rev-vdW-DF2 gives PbBeF4 in Pnma (external pressure of 1 GPa) a mean atomic volume of 14 Å³ per atom. Experiment gives PbBeF4 (Pnma) at ambient pressure a volume of 12.91 Å³/atom (diffraction).
GGA-PBE gives Y3KS3TeSe in P-6 (remark: doubtful: it includes the strain energy of another functional's geometry) a formation energy of -1.4 eV per atom.
LDA predicts that ordered In0.5Ga0.5Bi in P3m1 (remark: without LO-TO splitting) has a highest Γ-point phonon frequency of 182 1/cm.
GGA-PBEsol gives SnSiO4 in Cmmm (+0.5% biaxial strain in the (010) plane) an energy difference ΔE with respect to the unstrained lattice of 1.018 meV/atom and a ⟨σ_∥⟩ (tension positive) of 3.548 GPa.
HSEsol+SOC predicts that ordered Sc0.5Ga0.5N in R-3m (in the ScAlN2 lattice) has a theoretical band gap of 2.5 eV.
GGA-PBE gives V6Co6B in Fd-3m a formation energy of -0.1 eV per atom.
LDA gives In2AlP2As in P3m1 (remark: doubtful: it includes the strain energy of another functional's geometry) a formation energy of -0.3 eV per atom.
GGA-PBEsol gives a two-dimensional structure of NbSeTe (biaxial in-plane strain ε = -1%) a work function of 5.1 eV.
GGA-PBEsol predicts that In2Sc2YN5 in Cmmm (remark: doubtful: it includes the strain energy of another functional's geometry) has an energy relative to the ordered I4mm structure of 4.431 meV/atom.
RPBE predicts that AlZnCuCo in P4mm (external pressure of 8 GPa) has a magnetic moment of 0.0 μB per atom.
optB88-vdW predicts that spinel Y2CdS4 has a CBM effective mass of 0.22 m0.
GGA-PBE predicts that 4H-ZnS has a mean atomic volume of 20 Å³ per atom. Experimentally, it has a volume of 19.81 Å³/atom (4-layer polytype, diffraction).
GGA-PBE predicts that bcc Au has a Fermi-surface average of v_F of 13.99 10⁵ m/s, a second-order elastic constant C11 of 136.4 GPa, a second-order elastic constant C12 of 146.6 GPa and a second-order elastic constant C44 of 60.20 GPa.
PET-OMat-S (machine-learned potential) gives chalcopyrite AlAgTe2 (-0.8% equibiaxial strain in (001)) a mean atomic volume of 31 Å³ per atom. Experimentally, unstrained AlAgTe2 (I-42d) has a volume of 29.31 Å³/atom (diffraction).
PBE+D3(BJ) gives H4ScNF4 in I4/mcm a CBM effective mass of 0.61 m0.
r²SCAN predicts that NiZrSi2 in Pmc2_1 (+0.5% equibiaxial strain in (100)) has a near-Fermi-level density of states (DOS, window half-width ≈ 0.2 eV) of 0.542 states/eV per atom, an energy difference ΔE with respect to the unstrained lattice of 0.639 meV/atom and a ⟨σ_∥⟩ (tension positive) of 1.436 GPa.
PBE+D3(BJ) predicts that TiS2 in P-3m1 has a near-Fermi-level density of states (DOS, window half-width ≈ 0.2 eV) of 0.179 states/eV per atom and a Fermi-surface average of v_F of 3.335 10⁵ m/s.
GGA-PBEsol gives HfZrWC in P-6m2 (-1% uniaxial strain along [0001]) a mean atomic volume of 16 Å³ per atom.
GGA-PBEsol gives WB4 in Immm (+0.75% equibiaxial strain in (001)) a longest center-to-vertex distance in the B coordination polyhedron of 1.940 Å and a lattice strain Δd/d_0 of the (001) planes of -0.163 %.
PET-OMAD-S+D3(BJ) (machine-learned potential) gives zinc-blende InAs in F-43m (-2.4% biaxial strain in the (001) plane, other dimensions held) (remark: without LO-TO splitting) a highest Γ-point phonon frequency of 235 1/cm. In the lab, unstrained InAs (zinc blende, F-43m) shows a highest zone-centre phonon of 218.7 cm⁻¹ (300 K, micro-Raman backscattering).
GGA-PBE gives Ni3Ru7 in Amm2 (-0.8% equibiaxial strain in (100)) a longest center-to-vertex distance in the Ni coordination polyhedron of 2.669 Å and a lattice strain Δd/d_0 of the (100) planes of 0.467 %.
r2SCAN+rVV10 predicts that ordered VS0.5Se1.5 in P3m1 (-1% equibiaxial strain in (0001)) has a near-Fermi-level density of states (DOS, window half-width ≈ 0.2 eV) of 0.135 states/eV per atom, a spin polarization ratio near the Fermi energy of -31.70 % and a largest local spin magnetic moment μ_spin of 1.048 Bohr magnetons.
LDA gives monoclinic InSe a modulus of rigidity (Hill average) of 18.28 GPa, an E_VRH of 46.49 GPa and a VRH Poisson's ratio of 0.272.
GGA-PBE gives double perovskite CaBa2TeO6 a mean atomic volume of 15 Å³ per atom.